## ScHf₄N₅ (space group No. 166)
DFT-r2SCAN results
mean atomic volume: 11.5 Å³ per atom

## antifluorite Rh₂As
DFT-r2SCAN results
mean atomic volume: 15.4 Å³ per atom

## Ag₂MgSn₂Cl₈ (space group No. 12)
r2SCAN+rVV10 results
mean atomic volume: 25.4 Å³ per atom

## RhIn₂ (space group No. 123)
DFT-r2SCAN results
mean atomic volume: 21.1 Å³ per atom

## ScAu2In (space group Fm-3m)
DFT-r2SCAN results
mean atomic volume: 19.1 Å³ per atom
observed: volume 18.73 Å³/atom (diffraction)

## TlGeCl₃ (space group No. 11)
r2SCAN+rVV10 results
mean atomic volume: 27.9 Å³ per atom

## Pb₄La₂SnTe₉ (space group No. 12)
r2SCAN+rVV10 results
mean atomic volume: 36.1 Å³ per atom

## MgIr2Sn2 (space group P-3m1)
DFT-r2SCAN results
mean atomic volume: 18.8 Å³ per atom

## HfTi3C3N (space group R3m)
DFT-r2SCAN results
mean atomic volume: 10.6 Å³ per atom

## K₂Y₂S₃ (space group No. 166)
rev-vdW-DF2 results
mean atomic volume: 28.3 Å³ per atom

## EuBO₃ (space group No. 14)
DFT-r2SCAN results
mean atomic volume: 12.1 Å³ per atom
observed: EuBO3 (P-1): volume 11.64 Å³/atom (diffraction)

## WIr₈Tl (space group No. 63)
DFT-r2SCAN results
mean atomic volume: 16.0 Å³ per atom

## Y3Au7Sn3 (space group P63/m)
DFT-r2SCAN results
mean atomic volume: 21.3 Å³ per atom
observed: volume 20.77 Å³/atom (293 K, diffraction)

## LiHg₂InS₄ (space group No. 82)
r2SCAN+rVV10 results
mean atomic volume: 23.9 Å³ per atom

## AlTi₃O₈ (space group No. 59)
r2SCAN+U results
mean atomic volume: 11.1 Å³ per atom

## MnSi15N32 (space group R-3)
DFT-r2SCAN results
mean atomic volume: 7.4 Å³ per atom